Pb2SSe (P2/m) by HSE → computed band gap 0.7 eV; vs measured: PbS0.5Se0.5 (alloy, Fm-3m): band gap = 0.33 eV (300 K)
TiO2 (anatase) by r²SCAN → computed minimum direct band gap 2.845 eV; vs measured: smallest direct gap = 3.5 eV (anatase)
orthorhombic PtSi (Pnma) by GGA-PBE → electronic density of states near the Fermi level (within about 0.2 eV) 0.234 states/eV per atom
Zn2CdSeTe2 (Cm), constrained to the CdZn2STe2 lattice by MACE-MPA-0 (machine-learned potential) → lowest ω_opt(Γ) (< 0 if imaginary) 40.40 cm^-1
CdSnS2 (P4/mmm) by PW91 → formation energy from the elements -0.6 eV/atom
Hg2STe (P-4m2) by LDA (remark: doubtful) → GH 10.99 GPa, Hill-averaged Young's modulus 30.89 GPa, elastic stiffness constant C11 80.38 GPa, elastic stiffness constant C12 35.38 GPa, elastic stiffness constant C13 48.33 GPa, elastic stiffness constant C33 65.25 GPa
Ga2InAs2Sb (Imm2) by GGA-PBEsol (remark: doubtful) → GH 31.92 GPa, Hill-averaged Young's modulus 80.76 GPa, isotropic Poisson ratio (VRH) 0.265, empirical-model Hv 4.820 GPa, longitudinal wave velocity of the polycrystalline aggregate 4.247 km/s, polycrystalline transverse sound velocity 2.401 km/s
Ni4CoSi10 (I4/m), under biaxial strain of +2% in the (001) plane, other dimensions fixed by LAK → electronic density of states near the Fermi level (within about 0.4 eV) 0.202 states/eV per atom
Os (P63/mmc) by LDA → electronic density of states near the Fermi level (within about 0.2 eV) 0.569 states/eV per atom, ⟨vF⟩ 8.084 10⁵ m/s
ScGaN2 (P3m1) by LDA (VWN) → reciprocal of the direction-averaged inverse hole effective mass 2.508 m₀
Sn2SrPbO6 (P4/mmm) by GGA-PBEsol → B0 160 GPa
AlGa2In3P6 (C2) by PET-OMat-S (machine-learned potential) → GH 37.45 GPa, Hill-averaged Young's modulus 94.99 GPa
cubic Laves phase PbAu2, (001)-plane biaxial strain: +2% by GGA-PBEsol → average in-plane stress (σxx + σyy)/2 (tensile > 0) 1.569 GPa
L12 Sn3La by GGA-PBE → calculated density 7.341 g cm⁻³, average nearest-neighbor distance 3.408 Å, unit-cell edge length a 4.820 Å, average of the 12 shortest interatomic distances from the Sn site 3.408 Å; vs measured: a = 4.774 Å (quoted from Gambino et al.)
NiPt2Co (R-3m) by PET-OMat-S (machine-learned potential) (remark: without LO-TO splitting) → top zone-centre optical mode 240 cm^-1
CSi9 (Cm) by GGA-PBE → average of the 4 shortest interatomic distances from the C site 2.025 Å